DFT results

crystal  symmetry  experiment  theory  result
rhombohedral AuCuF6  R-3, No. 148  -  GGA-PBEsol  shear modulus (VRH average) 18.99 GPa; polycrystalline Young's modulus (Hill) 46.04 GPa; elastic constant C11 47.07 GPa; elastic constant C12 0.43 GPa; elastic constant C13 26.41 GPa; elastic constant C33 67.64 GPa
monoclinic LiTlCl4  C2/m, No. 12  -  rVV10  shear modulus (VRH average) 9.59 GPa; polycrystalline Young's modulus (Hill) 24.86 GPa; ν_H 0.296
monoclinic AlGa3N3P  Pm, No. 6  -  SevenNet-l3i5 (machine-learned potential)  shear modulus (VRH average) 56.56 GPa; polycrystalline Young's modulus (Hill) 146.5 GPa; highest zone-center phonon frequency of the computed cell 648.3 1/cm; ΔE_mix vs. Pm Al4N3P and Pm Ga4N3P 17.26 meV/atom; ν_H 0.295; theoretical Vickers hardness (H_v, empirical model) 8.540 GPa
monoclinic Ba2Cu2HfS5  C2/m, No. 12  -  GGA-PBEsol  shear modulus (VRH average) 34.66 GPa; polycrystalline Young's modulus (Hill) 87.79 GPa; ν_H 0.266; longitudinal acoustic velocity (polycrystalline average) 4.335 km/s; polycrystalline transverse sound velocity 2.447 km/s; Debye temperature from elastic wave velocities 292.6 K
cubic HfZr3Mn4Rh4Ge4  P-43m, No. 215  -  GGA-PBEsol  shear modulus (VRH average) 83.02 GPa; polycrystalline Young's modulus (Hill) 219.6 GPa; highest zone-center phonon frequency of the computed cell 271.6 1/cm; ΔE_mix vs. F-43m ZrMnRhGe and F-43m HfMnRhGe -0.360 meV/atom; ν_H 0.323; longitudinal acoustic velocity (polycrystalline average) 5.637 km/s
monoclinic Ta4Mn5NbNi2  C2/m, No. 12  -  PET-OMat-S (machine-learned potential)  shear modulus (VRH average) 77.70 GPa; polycrystalline Young's modulus (Hill) 207.7 GPa; highest zone-center phonon frequency of the computed cell 366.3 1/cm; ΔE_mix vs. R-3m Ta2Nb3Ni and R-3m Ta2Mn3Ni 24.69 meV/atom; ν_H 0.336; longitudinal acoustic velocity (polycrystalline average) 5.082 km/s
monoclinic Ni6Au2Sn9Pb3  Pm, No. 6  -  PET-OMat-S (machine-learned potential)  shear modulus (VRH average) 27.50 GPa; polycrystalline Young's modulus (Hill) 73.42 GPa; highest zone-center phonon frequency of the computed cell 189.4 1/cm; ΔE_mix vs. R-3m Ni3AuSn6 and R-3m Ni3AuPb6 11.90 meV/atom; ν_H 0.335; longitudinal acoustic velocity (polycrystalline average) 3.410 km/s
monoclinic Pd4CuAgSn8  C2/m, No. 12  -  PET-OMAD-S (machine-learned potential)  shear modulus (VRH average) 24.17 GPa; polycrystalline Young's modulus (Hill) 66.41 GPa; highest zone-center phonon frequency of the computed cell 209.3 1/cm; ΔE_mix vs. R-3m Pd2AgSn4 and R-3m Pd2CuSn4 5.999 meV/atom; ν_H 0.374; longitudinal acoustic velocity (polycrystalline average) 3.701 km/s
rhombohedral Ba3La4O9  R3, No. 146  -  MACE-MPA-0 (machine-learned potential)  shear modulus (VRH average) 29.92 GPa; polycrystalline Young's modulus (Hill) 80.31 GPa; elastic constant C11 137.8 GPa; elastic constant C12 74.74 GPa; elastic constant C13 47.45 GPa; elastic constant C33 148.8 GPa
tetragonal CdZn2HgTe4  I-4, No. 82  -  SevenNet-l3i5 (machine-learned potential)  shear modulus (VRH average) 15.25 GPa; polycrystalline Young's modulus (Hill) 40.45 GPa; elastic constant C11 50.47 GPa; elastic constant C12 32.96 GPa; elastic constant C13 33.02 GPa; elastic constant C33 49.90 GPa
rhombohedral Ru3Co2Ni2  R-3m, No. 166  -  MACE-MPA-0 (machine-learned potential)  shear modulus (VRH average) 134.0 GPa; polycrystalline Young's modulus (Hill) 340.0 GPa; elastic constant C11 465.6 GPa; elastic constant C12 179.2 GPa; elastic constant C13 126.0 GPa; elastic constant C33 421.3 GPa
orthorhombic HfSnO4  Cmmm, No. 65  -  HISS  shear modulus (VRH average) 112.9 GPa; polycrystalline Young's modulus (Hill) 292.2 GPa; ν_H 0.294; longitudinal acoustic velocity (polycrystalline average) 6.856 km/s; polycrystalline transverse sound velocity 3.705 km/s; Debye temperature from elastic wave velocities 535.5 K
orthorhombic BaSrHgBi2  Cmc21, No. 36  -  PET-OMat-S+D3(BJ) (machine-learned potential)  shear modulus (VRH average) 15.35 GPa; polycrystalline Young's modulus (Hill) 39.11 GPa; highest zone-center phonon frequency of the computed cell 141.4 1/cm; ν_H 0.274; longitudinal acoustic velocity (polycrystalline average) 2.516 km/s; polycrystalline transverse sound velocity 1.404 km/s
monoclinic cadmium metatantalate  C2/m, No. 12  -  MACE-MPA-0 (machine-learned potential)  shear modulus (VRH average) 45.22 GPa; polycrystalline Young's modulus (Hill) 118.3 GPa; ν_H 0.308; longitudinal acoustic velocity (polycrystalline average) 4.649 km/s; polycrystalline transverse sound velocity 2.447 km/s; Debye temperature from elastic wave velocities 338.5 K
InAl5Te3Se3  Cm  -  PET-OMAD-S+D3(BJ) (machine-learned potential)  shear modulus (VRH average) 14.72 GPa; polycrystalline Young's modulus (Hill) 37.53 GPa; highest zone-center phonon frequency of the computed cell 444.5 1/cm; ν_H 0.275
hexagonal W6Co3NiAl6  P-6, No. 174  -  SevenNet-0 (machine-learned potential)  shear modulus (VRH average) 24.89 GPa; polycrystalline Young's modulus (Hill) 71.45 GPa; highest zone-center phonon frequency of the computed cell 349.3 1/cm; ΔE_mix vs. P-62m W3Co2Al3 and P-62m W3Ni2Al3 2.155 meV/atom; ν_H 0.435
orthorhombic Ni6CuAl5  Immm, No. 71  -  MACE-MPA-0 (machine-learned potential)  shear modulus (VRH average) 58.98 GPa; polycrystalline Young's modulus (Hill) 158.0 GPa; ν_H 0.339
triclinic ZrTi3Ta6Si8  P1, No. 1  -  MACE-MPA-0 (machine-learned potential)  shear modulus (VRH average) 97.20 GPa; polycrystalline Young's modulus (Hill) 249.2 GPa; highest zone-center phonon frequency of the computed cell 471.6 1/cm; ΔE_mix vs. P21/c Ti2Ta3Si4 and P21/c Zr2Ta3Si4 3.433 meV/atom; ν_H 0.282; longitudinal acoustic velocity (polycrystalline average) 6.011 km/s
Zr6RuIn  R-3  -  MACE-MPA-0 (machine-learned potential)  shear modulus (VRH average) 41.36 GPa; polycrystalline Young's modulus (Hill) 108.7 GPa; elastic constant C11 156.5 GPa; elastic constant C12 61.25 GPa; elastic constant C13 72.36 GPa; elastic constant C33 151.2 GPa
triclinic ZnCdSn2As4  P1, No. 1  -  MACE-MPA-0 (machine-learned potential)  shear modulus (VRH average) 19.00 GPa; polycrystalline Young's modulus (Hill) 51.00 GPa; highest zone-center phonon frequency of the computed cell 220.1 1/cm; ν_H 0.342; longitudinal acoustic velocity (polycrystalline average) 3.848 km/s; polycrystalline transverse sound velocity 1.885 km/s
NbW3Co2Ni2Ge4  Pm  -  SevenNet-0 (machine-learned potential)  shear modulus (VRH average) 32.92 GPa; polycrystalline Young's modulus (Hill) 93.87 GPa; highest zone-center phonon frequency of the computed cell 263.6 1/cm; ν_H 0.426; longitudinal acoustic velocity (polycrystalline average) 4.670 km/s; polycrystalline transverse sound velocity 1.680 km/s
orthorhombic Hg3SSe2  Cmc21, No. 36  -  GGA-PBEsol  shear modulus (VRH average) 14.35 GPa; polycrystalline Young's modulus (Hill) 39.54 GPa; ν_H 0.378; longitudinal acoustic velocity (polycrystalline average) 3.033 km/s; polycrystalline transverse sound velocity 1.345 km/s; Debye temperature from elastic wave velocities 149.5 K
rhombohedral GeCr2VSe6  R3, No. 146  -  MACE-MPA-0 (machine-learned potential)  shear modulus (VRH average) 26.87 GPa; polycrystalline Young's modulus (Hill) 69.59 GPa; elastic constant C11 95.71 GPa; elastic constant C12 39.54 GPa; elastic constant C13 41.24 GPa; elastic constant C33 76.11 GPa
orthorhombic Ga2Al2PAs3  Pmm2, No. 25  -  PET-OMat-S (machine-learned potential)  shear modulus (VRH average) 41.15 GPa; polycrystalline Young's modulus (Hill) 102.5 GPa; ν_H 0.245; theoretical Vickers hardness (H_v, empirical model) 6.214 GPa; longitudinal acoustic velocity (polycrystalline average) 5.473 km/s; polycrystalline transverse sound velocity 3.181 km/s
trigonal SnNi2Se3  P-3m1, No. 164  -  SevenNet-l3i5 (machine-learned potential)  shear modulus (VRH average) 12.86 GPa; polycrystalline Young's modulus (Hill) 34.25 GPa; elastic constant C11 73.17 GPa; elastic constant C12 35.49 GPa; elastic constant C13 20.98 GPa; elastic constant C33 34.63 GPa
Zr4VMo5Ir2  Amm2  -  PET-OMAD-S (machine-learned potential)  shear modulus (VRH average) 60.14 GPa; polycrystalline Young's modulus (Hill) 163.2 GPa; highest zone-center phonon frequency of the computed cell 315.7 1/cm; ΔE_mix vs. P63/mmc Zr2V3Ir and P63/mmc Zr2Mo3Ir -12.91 meV/atom; ν_H 0.357; longitudinal acoustic velocity (polycrystalline average) 5.104 km/s
tetragonal AlInO2  I4mm, No. 107  -  MACE-MPA-0+D3(BJ) (machine-learned potential)  shear modulus (VRH average) 40.21 GPa; polycrystalline Young's modulus (Hill) 106.9 GPa; ΔE_mix vs. I4/mmm InO and I4/mmm AlO -14.02 meV/atom; ν_H 0.329
rhombohedral CuAlF6  R-3, No. 148  -  SevenNet-l3i5 (machine-learned potential)  shear modulus (VRH average) 41.93 GPa; polycrystalline Young's modulus (Hill) 92.29 GPa; elastic constant C11 78.56 GPa; elastic constant C12 -10.17 GPa; elastic constant C13 31.35 GPa; elastic constant C33 124.1 GPa
hexagonal Hf6AgSb2  P-62m, No. 189  -  SevenNet-l3i5 (machine-learned potential)  shear modulus (VRH average) 26.17 GPa; polycrystalline Young's modulus (Hill) 73.02 GPa; elastic constant C11 145.9 GPa; elastic constant C12 108.2 GPa; elastic constant C13 105.9 GPa; elastic constant C33 121.6 GPa
thortveitite-type scandium disilicate  -  Young's modulus = 229 GPa (beta (type C), ceramic, 300 K, nanoindentation)  GGA-PBEsol  shear modulus (VRH average) 72.49 GPa; polycrystalline Young's modulus (Hill) 190.0 GPa; ν_H 0.311; longitudinal acoustic velocity (polycrystalline average) 8.828 km/s; polycrystalline transverse sound velocity 4.626 km/s; Debye temperature from elastic wave velocities 682.5 K
Co2Ni3Cu  P-3m1  -  EAM (force field)  shear modulus (VRH average) 75.17 GPa; polycrystalline Young's modulus (Hill) 196.8 GPa; elastic constant C11 298.1 GPa; elastic constant C12 121.1 GPa; elastic constant C13 96.94 GPa; elastic constant C33 317.5 GPa
Cs4Te5Se  Cm  -  PET-OMAD-S+D3(BJ) (machine-learned potential)  shear modulus (VRH average) 10.24 GPa; polycrystalline Young's modulus (Hill) 26.43 GPa; highest zone-center phonon frequency of the computed cell 169.6 1/cm; ΔE_mix vs. Cmc21 Cs2Te3 and Cmc21 Cs2Se3 25.43 meV/atom; ν_H 0.291; longitudinal acoustic velocity (polycrystalline average) 2.530 km/s